LDA run on Sn₅Ge₄Pb₃ (space group Cm, No. 8) finished: V/N = 30 A^3/atom
PBEsol run on SrPb₄S₅ (space group Immm, No. 71) (remark: doubtful) finished: ε_∞ (isotropic average) = 13.15, isotropically averaged refractive index n(λ → ∞) = 3.626
r²SCAN+D3(BJ) run on NbO2 (space group P63/mmc) finished: V/N = 12 A^3/atom [experiment: NbO2 (I41/a): volume 11.72 Å³/atom (diffraction)]
HSE06 run on VRuCoSi3 (space group R3m), -2% biaxial strain in the (0001) plane finished: D(E) averaged from about 0.2 eV below to about 0.2 eV above E_F = 0.355 states/eV per atom, strain energy = 12.02 meV per atom, average in-plane stress (σ_xx + σ_yy)/2 (tensile > 0) = -7.136 GPa
r²SCAN+D3(BJ) run on LiH₂I (space group Pmmn, No. 59) finished: V/N = 20 A^3/atom
PET-OMAD-S (machine-learned potential) run on SnSi₂ (space group I-4m2, No. 119) finished: G_H = 33.66 GPa, aggregate Young's modulus Y (VRH) = 86.36 GPa, C11 = 118.6 GPa, C12 = 31.45 GPa, C13 = 49.54 GPa, C33 = 98.01 GPa
HSE06 run on Sn₄CGe₃ (space group P3m1, No. 156) finished: formation energy = 0.5 eV/atom
HISS run on Nb₃VC₂N₂ (space group R-3m, No. 166) finished: computed electronic band gap = 0.0 eV
r2SCAN run on SrCO3 (space group R3m), +1.5% uniaxial strain along [0001] finished: lowest q = 0 optical phonon frequency ν_opt (minus sign if imaginary) = 129.2 cm^-1
PET-OMat-S (machine-learned potential) run on ordered Ag₂SnSTe₀.₅Se₁.₅ (space group P1, No. 1) finished: V/N = 28 A^3/atom
SevenNet-l3i5 (machine-learned potential) run on Pt₈AgAu (space group P2/m, No. 10) finished: bulk modulus = 211 GPa
r²SCAN0 run on RbZnAs (space group P4/nmm, No. 129) finished: V/N = 26 A^3/atom
r2SCAN run on La3Ga2 (space group I4/mmm), -3% biaxial strain in the (001) plane finished: relative change in the (001) interplanar spacing = 5.878 %
PBEsol+DMFT run on Ta₃Ru (space group P4/mmm, No. 123) finished: computed electronic band gap = 0.0 eV
PBEsol run on ordered Pb₂Si₀.₅Ge₂.₅ (space group Cm, No. 8), with the lattice vectors of Sn₄SiGe₅ finished: D(E) averaged from about 0.2 eV below to about 0.2 eV above E_F = 0.114 states/eV per atom
rVV10 run on SnTe (space group R-3m, No. 166) finished: lowest q = 0 optical phonon frequency ν_opt (minus sign if imaginary) = 44.05 cm^-1
LAK run on Ti2RhPtGa2 (space group P-6m2) (remark: doubtful: it includes the strain energy of another functional's geometry) finished: formation energy = -0.8 eV/atom
PET-OMAD-S (machine-learned potential) run on Si3CSn2 (space group Imm2) (remark: without LO-TO splitting) finished: ω_max(Γ) = 536 cm^-1
LDA run on B1 InP finished: V/N = 20 A^3/atom [experiment: InP (F-43m): volume 25.03 Å³/atom (diffraction)]
HISS run on kesterite CuAgZnSnS₄ finished: V/N = 21 A^3/atom
r2SCAN run on CaHfN2 (space group P4/nmm) finished: formation energy = -1.6 eV/atom
MACE-MPA-0 (machine-learned potential) run on Nb3Rh (space group Pm-3n), -1% biaxial strain in the (111) plane finished: V/N = 17 A^3/atom [experiment: unstrained Nb3Rh (Pm-3n): volume 16.73 Å³/atom (diffraction)]
r2SCAN run on HfTiIn (space group P4/nmm, No. 129), with the lattice vectors of HfZrIn finished: lowest q = 0 optical phonon frequency ν_opt (minus sign if imaginary) = 69.33 cm^-1
LDA run on Al4NP2As (space group Pmm2), +0.5% uniaxial strain along [001] finished: strain energy = 0.087 meV per atom, stress along the uniaxial loading direction (positive for tension) = 0.372 GPa
r2SCAN run on MnZn6CoN2 (space group I4/mmm) (remark: doubtful: the cell isn't fully relaxed) finished: D(E) averaged from about 0.4 eV below to about 0.4 eV above E_F = 0.410 states/eV per atom, degree of spin polarisation around E_F = -20.43 %, maximum atom-resolved spin moment = 2.991 Bohr magnetons, Zn₃CoN–MnZn₃N mixing energy (P4/mmm endmembers as reference) = 26.86 meV per atom
r²SCAN0 run on ordered Sc₀.₇₅In₀.₂₅N (space group I4/mmm, No. 139), under uniaxial strain of +1% in the [001] direction finished: computed electronic band gap = 2.6 eV
r2SCAN run on NbPt2Ge3 (space group Pm) finished: formation energy = -0.4 eV/atom
optB88-vdW run on SiCN₂ (space group Pmn2₁, No. 31), biaxially strained by +3% in the (001) plane, cell otherwise fixed finished: strain energy = 27.27 meV per atom, average in-plane stress (σ_xx + σ_yy)/2 (tensile > 0) = 14.72 GPa
HSE06+D3(BJ) run on AuAlS₂ (space group P4₂/m, No. 84) finished: computed electronic band gap = 3.9 eV
PET-OMat-S (machine-learned potential) run on CrV₂ScN (space group P4/mmm, No. 123) finished: Γ-point frequency of the computational cell's topmost phonon branch = 699.1 cm^-1
MS-PBEl run on GaNbO₄ (space group C2/m, No. 12) finished: computed E_g^dir = 4.149 eV
r²SCAN+rVV10+SOC run on Rb2NaInBr4 (space group P2/m) finished: effective mass of electrons = 0.61 mₑ